crystal  symmetry  theory  remark  calculated band-gap energy [eV]  measured
PuMgK2Se4  P2/m, no. 10  DFT-HSE06  -  1.5  -
RhNb2Ti2  I4/mmm, no. 139  DFT-r2SCAN  -  0.0  -
ordered Ba0.5Sr0.5TiO3  I4mm, no. 107  GW (G0W0@r2SCAN)  -  3.6  Ba0.5Sr0.5TiO3 (alloy, Pm-3m): band gap 3.46 eV (film, optical absorption edge)
BiMgSr2Sb  Cmc21, no. 36  DFT-HSE06  -  1.3  -
NiNaP3O9  R3, no. 146  DFT-HSE06  -  6.2  -
BiNdRb2S4  P2/m, no. 10  DFT-HSE06  4f levels left out  2.7  -
HgAl2S4  Fd-3m  DFT-HSE06  -  2.4  -
K2CuAuCl6  I4/mmm  DFT-HSE06  -  0.5  -